{"formula": "CsRhSe2", "sg": "P-3m1", "xc": "vdW-DF2", "elastic Debye temperature θ_D [K]": 221.0}
{"formula": "Bi12SnO20", "sg": "I23", "case": "S substituting for O (3-fold site), 1 in 20", "xc": "DFT (LDA)", "remark": "doubtful: it includes the strain energy of another functional's geometry", "substitution energy [eV]": 2.1}
{"formula": "orthorhombic Ta3GaN", "sg": "No. 63", "xc": "r2SCAN-L", "E_f [eV/atom]": -0.7}
{"formula": "monoclinic Ni3Se4O10Cl2", "sg": "No. 12", "case": "Fe-for-Ni substitution (site 1 of 2), 11.1% Fe doping", "xc": "DFT (PBEsol)", "remark": "not the ground state", "cell spin magnetic moment [μ_B]": 20, "maximum atom-resolved spin moment [μ_B]": 3.546}
{"formula": "tetragonal Zr3SnO8", "sg": "No. 121", "xc": "DFT (PBEsol)", "V/N [Å3/atom]": 11}
{"formula": "(10-10)-oriented hexagonal UPtSn surface", "sg": "No. 189", "case": "19.0 Å thick layer", "xc": "PET-OMat-S (machine-learned potential)", "E_surf [J m-2]": 1.0}
{"formula": "A15 V3Pd", "sg": "No. 223", "case": "Ru-for-Pd substitution, site fraction 1/8", "xc": "mBEEF", "remark": "doubtful: it includes the strain energy of another functional's geometry", "substitution energy [eV]": -0.8}
{"formula": "orthorhombic Ag5AuSn2", "sg": "No. 38", "xc": "AM05", "remark": "doubtful: it includes the strain energy of another functional's geometry", "E_f [eV/atom]": 0.0}
{"formula": "hexagonal ZrNiCuAl", "sg": "No. 187", "case": "Ti-for-Zr substitution (8-fold site), site fraction 1/8", "xc": "r2SCAN+SOC", "DOS near E_F (about ±0.4 eV) [states/eV per atom]": 0.530}
{"formula": "YAgTe2", "sg": "P-421m", "xc": "hybrid DFT (HSE06)", "theoretical E_g [eV]": 1.5}
{"formula": "hexagonal Mg2NiAl3", "sg": "No. 194", "xc": "SevenNet-l3i5 (machine-learned potential)", "B_0 [GPa]": 78}
{"formula": "orthorhombic CsRbNiCl5", "sg": "No. 44", "xc": "SOGGA", "V/N [Å3/atom]": 30}
{"formula": "monoclinic TiSi7C8", "sg": "No. 8", "case": "P-for-C substitution (site 6 of 8), site fraction 1/16", "xc": "DFT (PBEsol)", "remark": "doubtful: the moment doesn't fit the electron count, so bands are partly filled on this k-mesh", "theoretical widest gap in the density of states around E_F [eV]": 1.173, "theoretical HOMO-LUMO gap [eV]": 0.000}
{"formula": "monoclinic Ti2Ni3Si4", "sg": "No. 14", "xc": "hybrid DFT (HSE06)", "DOS near E_F (about ±0.4 eV) [states/eV per atom]": 0.315}
{"formula": "Mg3ScNi4", "sg": "P4/mmm", "case": "(110) surface, 6.5 Å film", "xc": "r2SCAN+rVV10", "E_surf [J m-2]": 1.6}
{"formula": "monoclinic Nb3S", "sg": "No. 5", "case": "N-for-S substitution, site fraction 1/8", "xc": "r2SCAN+D3(BJ)", "DOS near E_F (about ±0.4 eV) [states/eV per atom]": 0.580}
{"formula": "trigonal ScIn3Al4N8", "sg": "No. 156", "xc": "hybrid DFT (HSE06)", "theoretical widest gap in the density of states around E_F [eV]": 1.878, "theoretical HOMO-LUMO gap [eV]": 1.878}
{"formula": "monoclinic Sr2SnS3", "sg": "No. 15", "xc": "DFT (PBEsol)", "V/N [Å3/atom]": 26}
{"formula": "Y3NiIn5", "case": "slab model of the (10-10) surface, around 13 Å in thickness, indices relative to the ordered structure's axes, outermost In exchanged for Ga", "xc": "HISS", "vacuum work function [eV]": 3.7}
{"formula": "orthorhombic Ba2Pt4Ga3Sb", "sg": "No. 21", "case": "neutral antisite Sb on the Pt sublattice (site 1 of 3), 30-atom supercell, elemental reference states", "xc": "hybrid DFT (HSE06)", "remark": "doubtful: it includes the strain energy of another functional's geometry", "ΔE_f [eV]": 0.9}
{"formula": "tetragonal CaRuCuSi2", "sg": "No. 119", "xc": "hybrid DFT (HSE06)", "remark": "doubtful: it includes the strain energy of another functional's geometry", "E_f [eV/atom]": -0.5}
{"formula": "(100)-oriented tetragonal ScCo2BSi surface", "sg": "No. 107", "case": "7.2 Å thick layer", "xc": "DFT (r2SCAN)", "E_surf [J m-2]": 2.7}
{"formula": "trigonal Ta5W2CN6", "sg": "No. 156", "xc": "hybrid DFT (HSE06)", "DOS near E_F (about ±0.4 eV) [states/eV per atom]": 0.236}
{"formula": "rock-salt TaC", "sg": "Fm-3m", "case": "(001) surface, 4.4 Å film", "observed": "work function 4.3 eV ((001) face, experiment quoted from Aizawa)", "xc": "DFT (PBEsol)", "vacuum work function [eV]": 3.3}